First-principles data

formula  space group  system  theory  volume [Å3/atom]  measured
Na5InO4  Fmmm  no spin  r²SCAN  15.2  -
CuCr2Te2SeCl  Ima2  -  r²SCAN  23.6  -
CuNbO3  C2/m  -  GGA-PBE  14.5  volume 13.54 Å³/atom (diffraction)
Li2CaNi6Rh3  R-3m  -  GGA-PBE  14.3  -
LaNiO3  R-3c  -  r2SCAN+U+rVV10  11.3  volume 11.30 Å³/atom (diffraction)
Ag3BiS2Br2  R-3m  -  r2SCAN+rVV10  22.6  -
K2O2  Cmce  -  HSE  19.1  volume 19.10 Å³/atom (diffraction)
Mn3ReO6  P21/c  -  r2SCAN+rVV10  10.4  -
CdFeF4  P21/c  -  r2SCAN+U  13.6  -
MnC2O4  P21/c  -  r2SCAN+U+rVV10  10.6  -
Na4MnCl5  Cmcm  -  r2SCAN+U+rVV10  21.6  -
Sr(OH)2·2H2O  Cm  -  r2SCAN+rVV10  10.1  -
NiFeCl4  Imma  -  GGA-PBE  21.5  -
K6FeCrS6  Cm  -  r²SCAN  28.3  -
Sr2MgMn2P2O2  I-4m2  -  r²SCAN  17.4  -
CoThI6  R-3  -  r2SCAN+U+rVV10  38.5  -
ThTi2N4  Pbcm  -  r²SCAN  11.9  -
TlAg5Se3  P4/nbm  -  r²SCAN  22.1  -
B3O3N  P63/m  -  GGA-PBE  7.0  -
Na5Co7F24  P-1  -  r2SCAN+U  12.3  -
LiTlZn2S4  I-4  -  r2SCAN+rVV10  21.1  -
W4Co3  P6/mmm  -  r²SCAN  13.4  -
VBrOF6  P-1  -  r2SCAN+D4  14.9  -
CaBi3O4Te2  C2  no spin  r²SCAN  20.9  -